Simulation summary

DFT-LDA gives RaSrBr4 in R-3m, rhombohedral ((0001)-plane biaxial strain: +3%) a theoretical band gap of 3.6 eV.
HSE gives Cu2CdSiSe2Te2 in Fmm2, orthorhombic (lattice fixed to that of Cu2ZnSiSe2Te2) a theoretical band gap of 1.3 eV.
AM05 gives In2AlAsSb2 in Imm2, orthorhombic a theoretical band gap of 0.0 eV.
AM05 gives LaCuZn2Ge in Fmm2, orthorhombic a theoretical band gap of 0.0 eV.
GGA-PBEsol predicts that ordered Ga0.375Al0.625P in P3m1, trigonal has a theoretical band gap of 1.5 eV.
WC gives ordered ZrPtGe0.5Sn0.5 in R3m, rhombohedral a theoretical band gap of 1.0 eV.
DFT-LDA predicts that BaAuO2 in P6_3/mmc, hexagonal ([0001], [11-20] shear strain component = +2.25%) has a theoretical band gap of 0.0 eV.
When Zn2TiO4 (cubic inverse spinel, Fd-3m) is measured, the optical gap is 3.56 eV (direct Tauc plot, phase assigned within multiphase powder, diffuse reflectance Tauc plot). HSE12s+SOC gives Zn2TiO4 in Imma, orthorhombic a theoretical band gap of 3.6 eV.
As measured, unstrained Bi2Te2Se (R-3m) has a band gap of 0.3 eV. PBE0 gives tetradymite-type Bi2Te2Se in R-3m, rhombohedral (uniaxial strain ε = -1.5% along [1-100]) a theoretical band gap of 1.2 eV.
rVV10 gives SnMo3Se2Te6 in P3m1, trigonal a theoretical band gap of 0.0 eV.
rSCAN gives B12SiC in R3m a theoretical band gap of 0.0 eV.
optB86b-vdW predicts that Al5N2As2Sb in R3m has a theoretical band gap of 0.0 eV.
TPSSh predicts that K2TeBr4I2 in I4/m, tetragonal has a theoretical band gap of 2.4 eV.
HSE gives Ca2MgO3 in Immm a theoretical band gap of 5.9 eV.
When Ba2IrO4 (I4/mmm) is measured, the band gap is 0.11 eV (film, 295 K, optical absorption edge). HSE gives Ba2IrO4 in I4/mmm, tetragonal ((110)-plane biaxial strain: +0.5%) a theoretical band gap of 0.0 eV.
HSE predicts that K2MgSiTe4 in I-4, tetragonal has a theoretical band gap of 2.5 eV.
Measurements on CaCuO2 (P4/mmm) find a band gap of 1.5 eV. PBEsol+SOC predicts that CaCuO2 in Cmmm, orthorhombic has a theoretical band gap of 0.0 eV.
HSE12s+SOC predicts that AgCu5 in R32 has a theoretical band gap of 0.0 eV.
r²SCAN gives Hf2N2Se in P6_3/mmc, hexagonal ((0001)-plane biaxial strain: -0.75%) a theoretical band gap of 1.0 eV.
Experiment gives Ga2Te5 (I4/m) a smallest direct gap of 1.36 eV (film, optical absorption corrected for scattering). HSE predicts that Ga2Te5 in I4/m, tetragonal ((001)-plane biaxial strain: -1.2%) has a theoretical band gap of 1.6 eV.
MS0 predicts that InGa6P7 in Imm2, orthorhombic ((001)-plane biaxial strain: +2.4%) has a theoretical band gap of 1.7 eV.
HSE06+D3(BJ) predicts that VSn2S6 in R-3, rhombohedral has a theoretical band gap of 0.0 eV.
DFT-LDA gives RbCdBiI6 in P312, trigonal a theoretical band gap of 2.6 eV.
WC+SOC gives LiTiRhGe in F-43m, cubic (lattice fixed to that of LiHfRhGe) a theoretical band gap of 1.0 eV.